First-principles data

ReAlSi [#129] | vdW-DF-cx | crystal density: 9.84 g/cm³ | decomposition energy ΔE_d (compound minus competing phases): -113 meV per atom
Ti2W11Al5 [P2/m] | DFT (r2SCAN) | atomic volume: 16 A^3/atom
Al3CrO6 [R3] | hybrid DFT (HSE06) | computed minimum direct energy gap: 5.66 eV
LuSn2NbO6 [R3m] | DFT (r2SCAN) | crystal density: 6.78 g/cm³ | cohesive energy: 5.89 eV per atom
CaRhPdSi [#63] | DFT (r2SCAN) | magnetization M: 0.0 Bohr magnetons per atom
Hf11N12 [P-3m1] | DFT (r2SCAN) | bulk modulus: 254 GPa
Sr3Ca(O2)4 [I4/mcm] | DFT (r2SCAN) | atomic volume: 14 A^3/atom
CaLuYO4 [#62] | an estimate of Ce³⁺'s light (PBEsol ΔSCF and a learned potential's force constants) | Ce(III) luminescence Stokes shift (est.): 0.31 eV | estimated PL linewidth of each Ce(III) doublet component at T = 300 K: 236 meV
(001)-oriented CaIr2SiAs surface [#129] | DFT (r2SCAN) | work function: 5.2 eV
Nb3Cu2Sn2 [#123] | DFT (r2SCAN) | crystal density: 8.06 g/cm³ | decomposition energy ΔE_d (compound minus competing phases): 212 meV per atom | cohesive energy: 4.73 eV per atom | electronic density of states at the Fermi level N(E_F): 0.49 per eV per atom
CaAg3F6 [#65] | DFT (r2SCAN) (remark: the magnetic order is undecided) | largest local moment: 0.45 μ_B | spontaneous magnetization: 0.00 T | energy change from FM to the most stable non-FM ordering: -1 meV per magnetic atom
SrCa3Ni13 [#160] | DFT (r2SCAN) | shear modulus of elasticity: 36 GPa | E: 91 GPa
Cs3Bi7O9Te3 [#173] | DD-RSH-CAM with r2SCAN's spin-orbit coupling | computed electronic band gap: 2.2 eV
SrPbIn2Ge8N14 [#81] | a fit to the RPA's screening (on r2SCAN's bands) | screening wave vector: 1.39 Å⁻¹
GeSi3C4 [P3m1] | r2SCAN+rVV10 | crystal density: 3.98 g/cm³ | cohesive energy: 6.32 eV per atom
Sc2Ti3O9 [#15] | DFT (r2SCAN) | magnetization M: 0.0 Bohr magnetons per atom